Task: estimate the HSE result for Ag3Cl2At (Imm2) (remark: doubtful: it includes the strain energy of another functional's geometry).
Answer: formation energy -0.6 eV/atom

Q: What does r²SCAN give for Al2SSe2 (Cc) (+2% biaxial strain in the (010) plane, other dimensions held)?
A: The energy relative to the unstrained cell is 4.949 meV/atom and the mean in-plane stress, positive in tension is 1.562 GPa.

Task: estimate the GGA-PBEsol result for ordered Hg0.5Cd0.5S (P3m1).
Answer: density 6.220 g/cm³, mean distance to the nearest neighbour 2.534 Å, lattice constant a 4.150 Å, lattice constant c 6.751 Å and mean distance from the Cd site to its 4 nearest neighbours 2.530 Å

Task: estimate the r²SCAN result for Y2Au2Sn (Immm) (lattice fixed to that of Y2Pt2Sn).
Answer: mean distance to the nearest neighbour 2.781 Å and mean distance from the Au site to its 10 nearest neighbours 2.967 Å

Q: What does GGA-PBEsol give for CuPt-ordered Ga0.5Al0.5As (at a pressure of 0.5 GPa)?
A: The lowest optical phonon at the zone centre (negative if imaginary) is 62.27 cm⁻¹, the mean lattice thermal conductivity at 300 K is 35.42 W/(m K), the lattice thermal conductivity across the c axis at 300 K is 36.80 W/(m K), the lattice thermal conductivity along the c axis at 300 K is 32.64 W/(m K) and the mean lattice thermal conductivity at 300 K with a single isotope of each element is 35.87 W/(m K).
Measurements on Ga0.5Al0.5As (alloy, F-43m) at ambient pressure find a thermal conductivity of 11 W/(m K) (alloy).

Task: estimate the PET-MAD-S 1.6 (machine-learned potential) result for B2 cobalt aluminide (strained +3.6% in shear between [110] and [001]).
Answer: energy relative to the unstrained cell 7.263 meV/atom and shear stress 5.807 GPa

Q: What does HISS give for CaScLi2Ga2 (P-3m1)?
A: The calculated band gap is 0.0 eV.

Q: What does HSE give for Sc2InGaO6 (P-3m1) (-3% uniaxial deformation along [0001])?
A: The volume is 12 Å³/atom.

Q: What does HSE give for Cu3TaSe2STe (Cm) (remark: doubtful: it includes the strain energy of another functional's geometry)?
A: The energy of mixing from Cu3TaS3Te and Cu3TaSe3Te in the R3m structure is -0.653 meV/atom.

Task: estimate the AM05 result for La5Lu3O12 (Pm).
Answer: calculated band gap 2.3 eV

Q: What does r²SCAN give for CaMg3C8 (Immm) (remark: doubtful: the cell and its end members may not have kept one structure)?
A: The energy of mixing from MgC2 and CaC2 in the P42/mnm structure is 31.91 meV/atom.

Q: What does GGA-PBEsol give for BaB2SiS6 (P1)?
A: The shear modulus (Hill average) is 32.17 GPa, the Young's modulus (Hill average) is 79.66 GPa, the Poisson's ratio (Hill average) is 0.238, the longitudinal speed of sound in a polycrystal is 5.264 km/s and the transverse speed of sound in a polycrystal is 3.086 km/s.

Task: estimate the MACE-MPA-0 (machine-learned potential) result for Ba4Sc4As3P (I4mm).
Answer: bulk modulus 35 GPa

Q: What does vdW-DF2 give for KTaP2 (I-42d) (remark: without LO-TO splitting)?
A: The highest zone-center phonon is 453 cm-1.

Task: estimate the r²SCAN result for CdZnSn2As4 (I-4) (at a pressure of 6 GPa).
Answer: change in volume -8.078 %

Q: What does rigid-ion Morse (force field) give for MgSiO3 (magnesium metasilicate) (R32)?
A: The volume is 9 Å³/atom.
Experiment gives MgSiO3 (Pbca) a volume of 10.41 Å³/atom (diffraction).

Q: What does PET-OMat-S (machine-learned potential) give for cubic Cs2NaAlF6 (Fm-3m) (-1% biaxial strain in the (001) plane)?
A: The volume is 17 Å³/atom.
In experiments on unstrained Cs2NaAlF6 (R-3m), the volume is 16.46 Å³/atom (diffraction).

Q: What does MACE-MPA-0 (machine-learned potential) give for ordered AlAs0.75Sb0.25 (R3m)?
A: The elastic constant C44 is 27.39 GPa, the Poisson's ratio (Hill average) is 0.313, the Vickers hardness (empirical estimate) is 4.637 GPa, the longitudinal speed of sound in a polycrystal is 5.435 km/s, the transverse speed of sound in a polycrystal is 2.837 km/s and the elastic Debye temperature is 324.4 K.

Task: estimate the r2SCAN+D4 result for Ba2CuAgO3 (Cm).
Answer: electron effective mass 0.84 m_e

Q: What does GGA-PBEsol give for GeSi3 (R-3m)?
A: The lowest optical phonon at the zone centre (negative if imaginary) is 66.15 cm⁻¹.

Task: estimate the MACE-MPA-0 (machine-learned potential) result for BaBe2Sb2 (I4/mmm) (remark: doubtful: the cell is unstable against strain in DFT).
Answer: shear modulus (Hill average) 9.96 GPa, Young's modulus (Hill average) 28.19 GPa, elastic constant C11 101.9 GPa, elastic constant C12 26.69 GPa, elastic constant C13 45.09 GPa and elastic constant C33 68.43 GPa

Task: estimate the GGA-PBEsol result for CsK2I3 (P-3m1).
Answer: hole mass (harmonic mean over directions) 1.153 m_e, shear modulus (Hill average) 5.44 GPa, Young's modulus (Hill average) 14.08 GPa, elastic constant C11 17.93 GPa and elastic constant C12 6.28 GPa

Task: estimate the optPBE-vdW result for BaCuGe3 (I4mm).
Answer: volume 22 Å³/atom

Q: What does PET-MAD-S 1.6+D3(BJ) (machine-learned potential) give for Au2TiF6 (P-31m) (lattice fixed to that of Ag2TiF6) (remark: without LO-TO splitting)?
A: The highest zone-center phonon is 648 cm-1.